DFT results

According to DFT-PBE, GaAlO3 in R32 (at 7.5 GPa) (remark: without LO-TO splitting) has a highest Γ-point phonon frequency of 714 cm⁻¹. According to DFT-PBE, BaMgTi2O6 in No. 25 (remark: without LO-TO splitting) has a highest Γ-point phonon frequency of 787 cm⁻¹. At the DFT-PBE level, TaWAl6 in No. 123 (remark: without LO-TO splitting) shows a highest Γ-point phonon frequency of 344 cm⁻¹. According to DFT-r2SCAN, a sheet of GaN (remark: without LO-TO splitting) has a highest Γ-point phonon frequency of 740 cm⁻¹. At the DFT-PBE level, Au2PdPbO4 in No. 119 (remark: without LO-TO splitting) shows a highest Γ-point phonon frequency of 448 cm⁻¹. According to DFT (LDA), B2 ScRu (+3% biaxial strain in the (111) plane) (remark: without LO-TO splitting) has a highest Γ-point phonon frequency of 232 cm⁻¹. At the DFT-PBEsol level, ordered CdS0.5Se0.5 in No. 115 (on the lattice of Hg2SSe) (remark: without LO-TO splitting) shows a highest Γ-point phonon frequency of 239 cm⁻¹. In experiments on CuInS2 (I-42d), the highest zone-centre phonon is 328 cm⁻¹ (infrared spectroscopy). At the DFT (LDA) level, copper indium sulfide in No. 156 (remark: without LO-TO splitting) shows a highest Γ-point phonon frequency of 340 cm⁻¹. At the DFT (LDA) level, InBN2 in No. 115 (+0.5% uniaxial strain along [110]) (remark: without LO-TO splitting) shows a highest Γ-point phonon frequency of 895 cm⁻¹. Experiment gives PbF2 (Fm-3m) a highest zone-centre phonon of 257 cm⁻¹ (300 K, Raman scattering). According to DFT (LDA), cubic lead(II) fluoride (remark: without LO-TO splitting) has a highest Γ-point phonon frequency of 261 cm⁻¹. According to PET-OMat-S (machine-learned potential), Pt3Ni3As2 in No. 115 (remark: without LO-TO splitting) has a highest Γ-point phonon frequency of 221 cm⁻¹. At the MACE-MPA-0 (machine-learned potential) level, a nanosheet of WSeTe (+4.8% biaxial strain in its plane) (remark: without LO-TO splitting) shows a highest Γ-point phonon frequency of 240 cm⁻¹.